DFT results

formula	symmetry	system	method	remark	result	measured
Nd2TiO5	Pnma	-	r2SCAN	-	D_calc 5.83 g/cm^3; energy relative to competing phases -24 meV/atom	-
Rh2 Sn1 Sr2	Immm	-	PBEsol	-	volume 23.8 Å³ per atom	-
ScZr3N4	Pm-3m	-	phonons alone in PBEsol, at 300 K	-	300 K mean free path of conduction electrons 8.0 nm	-
HoScO₃ (holmium scandate)	Pnma	-	GW (G0W0 from r2SCAN)	4f levels left out	calculated energy gap 7.19 eV	HoScO3 (Pnma): optical gap = 5.95 eV (extrapolated as a direct gap, at an unstated temperature, by spectroscopic ellipsometry, on a film)
InPS4	I-4	-	r2SCAN	-	highest zone-centre vibrational wavenumber excluding the longitudinal-optical (LO) shift 546 1/cm; position of the strongest Raman peak 265 1/cm; Raman scattering efficiency of the strongest peak above 50 cm⁻¹ 1968.9 10⁻⁹ per cm and steradian; total Raman scattering efficiency above 50 cm⁻¹ (excluding LO modes) 3942.5 10⁻⁹ per cm and steradian; integrated intensity of the strongest Raman peak relative to the total above 50 cm⁻¹ (LO modes excluded) 50 %	-
PbPdF4	I4/mcm	temperature: 300	r2SCAN	-	phonon thermal conductivity κph in the direction where it is highest, from the Boltzmann equation with r2SCAN at 300 K 2.29 W/(m K); worst-direction phonon thermal conductivity kph at 300 K (Boltzmann transport, r2SCAN) 1.70 W/(m K); max/min LTC anisotropy at 300 K (DFT-r2SCAN + BTE) 1.35; r2SCAN-BTE orientationally averaged lattice thermal conductivity at 300 K in the isotopically pure limit 1.90 W/(m K); r2SCAN average phonon linewidth-to-frequency ratio at 300 K 5.8 %; coherence fraction κC/(κP + κC) at 300 K from r2SCAN BTE calculations 18 %	-
Mg1 Os2 Zr1	Fm-3m	-	r2SCAN+rVV10	-	D_calc 12.79 g/cm^3; energy relative to competing phases 287 meV/atom; E_coh 6.29 eV per atom; density of states at the Fermi level 1.02 per eV per atom	-
ilmenite sodium niobium oxide	-	-	r2SCAN	-	optical permittivity ε_opt 3.74; lowest optical phonon frequency at Γ 166 1/cm; highest Γ-point phonon frequency including LO–TO splitting 812 1/cm; wavenumber of the lowest infrared-active vibration 178 1/cm; static birefringence Δn(0) 1.79	-
BaZnO₂ (barium zincate)	P3₁21	-	r2SCAN	-	maximum electromechanical coupling coefficient k_t² 3.2 %; largest d33 over all crystal orientations 11.4 pC/N; maximum longitudinal piezoelectric stress coefficient 0.73 C m⁻²; highest e31,f of a substrate-clamped film 1.14 C m⁻²; maximum longitudinal piezoelectric voltage coefficient 85.1 mV m/N; max. harvester FoM e31,f²/ε 10.9 GPa	-
Cu1 Ge2 P3	Cc	-	r2SCAN+rVV10	-	formation energy from the elements -0.14 eV per atom	-
K2TiSe3	C2/c	-	r2SCAN+rVV10	-	D_calc 3.43 g/cm^3; E_coh 3.92 eV per atom	-
Fe3PdN	Pm-3m	-	r2SCAN	-	square root of the Fermi-surface average of v_F² 2.84 10⁵ m/s; ω_p²(majority spin) − ω_p²(minority spin) -3.7 eV²	-
Cl1 I1 O2 Sc2	P4mm	-	r2SCAN+D4	-	D_calc 4.22 g/cm^3; energy relative to competing phases 82 meV/atom	-
Fr1 La1 O2	P3₁21	-	HSE06	-	volume 27.7 Å³ per atom	-
Ge3 Pd1 Y2	P6/mmm	-	r2SCAN	-	solar absorptance of a flat surface 50 %; Q_LSP (−ε′/ε″) at 633 nm 0.00; optical reflectance for 633 nm light 51 %; visible light transmittance of a film 10 nm thick 21 %; difference in %R between polarizations (λ = 633 nm) 14 points; principal plasma energy ratio ħω_p,mid/ħω_p,max 0.98	-
Au1 Li1 Sb1	F-43m	wavelength: 633, thickness: 10	PBEsol, for the best-conducting or the mean polarisation	-	lowest plasmon energy for the most conductive or the average polarisation 2.35 eV	-
Mg4 P2 Te1	R-3m	-	a calculation of effective masses (r2SCAN on HSE06's structure, without spin-orbit coupling)	-	r²SCAN mean hole effective mass mh* 0.56 mₑ; electron effective mass for density of states calculations 0.70 mₑ; m*e along the lightest axis 0.29 mₑ; effective electron mass mn* in the direction of largest mass 0.31 mₑ; CB to CB+1 separation ΔE at the CBM k-point 0.86 eV; hole density-of-states effective mass 1.03 mₑ	-
ScHfBeAl3	R-3m	-	r2SCAN	-	magnetization M 0.00 μB/atom	-
Li1 Mo6 S8	R-3	wavelength: 555, thickness: 200	PBEsol	-	minimum principal-axis plasma energy ħω_p,min 1.71 eV; principal plasma energy ratio ħω_p,mid/ħω_p,max 0.88; optical reflectance for 555 nm light 42 %; Q_LSP (−ε′/ε″) at 555 nm 0.00; L* 71; redness (a*) 0.00	-
B1 O4 Sb1	I-4	-	r2SCAN	-	volume 13.2 Å³ per atom	-
Ac1 C4 La1	C2/m	-	r2SCAN	-	volume 18.1 Å³ per atom	-
Ba2 Be1 P2	Ibam	-	r2SCAN+rVV10	-	formation energy from the elements -1.08 eV per atom	-
Na₂GeO₃ (sodium germanate)	Cmc2₁	-	G0W0 with spin-orbit coupling	-	calculated energy gap 6.33 eV	-
Ru2 Si2 Th1	I4/mmm	-	r2SCAN	-	phonon-limited resistivity at 300 K along the most conductive direction (r2SCAN) 10.33 μΩ·cm; r2SCAN electrical resistivity anisotropy ratio (max/min) 2.7; phonon contribution to the resistivity at 77 K (Ziman formula, r2SCAN meta-GGA) 2.80 μΩ·cm; temperature coefficient of the phonon-limited resistivity at 300 K in r2SCAN 0.373 % per K; Drude mean free time of electrons at 300 K from the r2SCAN functional 13.6 fs; plasma energy ħω_p (r2SCAN) 4.49 eV	-
O6 Se2 Ti1	P2₁/c	-	HSE06, on the structure from r2SCAN, of the electrons alone, at long wavelengths	-	Δn (HSE06) 0.207; refractive index n (HSE06) 1.996	-
Br4 Ca1 Pb1	P2₁/c	-	r2SCAN	-	effective hole mass mh* along the direction of largest mass 1.11 mₑ; splitting between the top two valence bands at the VBM 0.54 eV; closest approach in energy of the next band to the lowest conduction band in the vicinity of the CBM 0.50 eV; smallest separation ΔE_min to the next band for near-edge hole states 0.39 eV; larger of mean me* and mean mh* at the r²SCAN level 0.90 mₑ; r2SCAN ratio of the larger to the smaller of the average electron and hole effective masses 1.88	-
Mg2 O6 Si1 Ti1	R-3	-	HSE06	without LO-TO splitting	highest Γ-point phonon frequency 875 1/cm	-
Nb2 Pd1 Se5	C2/m	-	r2SCAN+rVV10	-	D_calc 6.74 g/cm^3; energy relative to competing phases 4 meV/atom; E_coh 4.80 eV per atom; density of states at the Fermi level 0.30 per eV per atom	-
ZnAl₂S₄ (zinc thioaluminate)	Fd-3m	-	a calculation of effective masses (r2SCAN on HSE06's structure, without spin-orbit coupling)	-	⟨mh*⟩ 0.75 mₑ; electron effective mass for density of states calculations 0.92 mₑ; m*e along the lightest axis 0.45 mₑ; effective electron mass mn* in the direction of largest mass 0.45 mₑ; CB to CB+1 separation ΔE at the CBM k-point 0.00 eV; hole density-of-states effective mass 5.73 mₑ	-
AuAl9	Cmcm	-	PBEsol, Reuss's bound at 300 K	-	bulk modulus in the Reuss approximation at 300 K calculated with the PBEsol functional 81.7 GPa	-
SrIr3B2	P6/mmm	-	r2SCAN	-	formation energy from the elements -0.58 eV per atom	-
NiAs-type nickel bismuthide	P6₃/mmc	-	PBE	-	magnetization M 0.00 μB/atom	-